{"compound": "Fe3NiP8", "space_group": "P2/m", "method": "r2SCAN", "Vzz at the Ni nucleus [×10²¹ V/m²]": 2.08, "electric field gradient asymmetry η at the nickel nucleus": 0.61, "absolute value of the nuclear quadrupole coupling constant of nickel [MHz]": 8.16, "Ni NQR frequency ν_NQR (highest line) [MHz]": 4.33}
{"compound": "Cs2Pa2S5", "space_group": "Cmce", "method": "HSE06", "maximum magnitude of the atomic-sphere moment μ(Pa) [μB]": 0.86}
{"compound": "HfNb6Mo2", "space_group": "C2/m", "method": "r2SCAN", "Im ε_inter at ħω = 3 eV": 20, "Im ε_inter at ħω = 5 eV": 17}
{"compound": "Nb6Mo5Al", "space_group": "Immm", "method": "r2SCAN", "mean Nb Bader volume [Å3]": 15.5, "mean Mo Bader volume [Å3]": 18.6, "mean Al Bader volume [Å3]": 14.5}
{"compound": "KHf2Te4", "space_group": "C2/m", "method": "r²SCAN+rVV10", "mean atomic volume [Å3/atom]": 34}
{"compound": "Tl2Cu2HfS4", "space_group": "C2/m", "method": "r2SCAN", "Vzz at the Hf nucleus [×10²¹ V/m²]": 6.27, "electric field gradient asymmetry η at the hafnium nucleus": 0.93, "absolute value of the nuclear quadrupole coupling constant of hafnium [MHz]": 511, "Hf NQR frequency ν_NQR (highest line) [MHz]": 99.2}
{"compound": "Sr2CeI6", "space_group": "C2/m", "method": "r²SCAN+rVV10", "maximum ρλ over the transport axes [×10⁻¹⁶ Ω m²]": 985, "transport spin polarization Pt [%]": 100}
{"compound": "La2PdPt4Ga3", "space_group": "P-4m2", "method": "r2SCAN", "perceptual lightness L*": 76, "CIELAB a*": 6, "colour coordinate b*": 3, "CIELAB chroma C*": 7}
{"compound": "Sc3Bi", "space_group": "I4/mmm", "method": "r2SCAN", "reflection dip wavelength λ_dip [nm]": 430, "reflectance at the dip minimum [%]": 41}
{"compound": "La4Ag3Si", "space_group": "P4/mmm", "method": "r2SCAN", "average La Bader charge [e]": 1.31, "average Ag Bader charge [e]": -1.22, "average Si Bader charge [e]": -1.57}
{"compound": "CaCuScTe3", "space_group": "P21/m", "method": "r²SCAN+rVV10", "DOS effective mass md* of the conduction band [m_e]": 0.86, "effective DOS Nc (T = 300 K) [cm^-3]": 2e+19, "energy of the next conduction band above the lowest one [eV]": 0.26, "hole effective mass mp* [m_e]": 0.46, "density of states effective mass of holes [m_e]": 0.80, "hole effective density of states (Nv) at room temperature [cm^-3]": 1.8e+19}
{"compound": "K4Y3NpSe8", "space_group": "R-3m", "method": "r²SCAN+rVV10", "number of electrons in occupied 4p states per Se atom": 4.9, "band center ε_4p − E_VBM of occupied Se states [eV]": -2.66}
{"compound": "Gd2W2O7", "space_group": "I41/a", "method": "r²SCAN+U", "hole effective mass mh* in the (001) plane [m_e]": 1.5, "mh* along c [m_e]": 4.7}
{"compound": "Ta4Nb4Rh", "space_group": "I4/mmm", "method": "r2SCAN", "elastic constant C11 [GPa]": 313, "elastic constant C12 [GPa]": 150, "elastic constant C13 [GPa]": 162, "elastic constant C33 [GPa]": 273, "elastic constant C44 [GPa]": 56.6, "elastic constant C66 [GPa]": 65.2}
{"compound": "YAlTiO5", "space_group": "Pbam", "method": "r2SCAN", "band gap Eg neglecting spin-orbit coupling (r2SCAN) [eV]": 3.93}
{"compound": "Mg3NiPt2In3", "space_group": "P-62m", "method": "r2SCAN", "electronic density of states at the Fermi level N(EF) [per eV per atom]": 0.30}
{"compound": "olivine LiCoPO4", "method": "r²SCAN+U", "E_f [eV/atom]": -2.3}
{"compound": "W2Co3Ni3", "space_group": "R32", "method": "r2SCAN", "E_f [eV/atom]": 0.1}
{"compound": "LiWCl6", "space_group": "P1", "method": "r²SCAN+U+rVV10", "nearest-neighbour bond length d(W–Cl) [Å]": 2.25, "nearest-neighbour bond length d(Li–Cl) [Å]": 2.47}
{"compound": "Hf2MnPt9", "space_group": "P4/mmm", "method": "r2SCAN", "largest sphere-integrated spin magnetisation [μB]": 4.22}
{"compound": "CaScPu2O8", "space_group": "P2", "method": "r²SCAN+U", "Vzz at the Ca nucleus [×10²¹ V/m²]": 3.50, "electric field gradient asymmetry η at the calcium nucleus": 0.47, "absolute value of the nuclear quadrupole coupling constant of calcium [MHz]": 3.46, "Ca NQR frequency ν_NQR (highest line) [MHz]": 0.723, "Vzz at the Sc nucleus [×10²¹ V/m²]": 1.79, "electric field gradient asymmetry η at the scandium nucleus": 0.48}
{"compound": "Ba2NdNbO6", "space_group": "Fm-3m", "method": "r2SCAN", "remark": "4f levels left out", "theoretical band gap [eV]": 3.5, "experiment": "Ba2NdNbO6 (C2/m): band gap = 3.9 eV (nanostructure, UV-visible absorption)"}
{"compound": "Sr2Mg5Al5", "space_group": "Pmmm", "method": "r2SCAN", "width of the photon-energy range with hyperbolic dispersion [eV]": 0.00, "average interband contribution to Im(ε) in the 800–2500 nm range": 38}
{"compound": "LiAgSb2Se4", "space_group": "P2/m", "method": "HSE06", "theoretical smallest direct band-gap energy Eg,dir [eV]": 0.99, "theoretical band gap including spin-orbit coupling [eV]": 0.31, "theoretical smallest direct gap including spin–orbit coupling (SOC) [eV]": 0.92}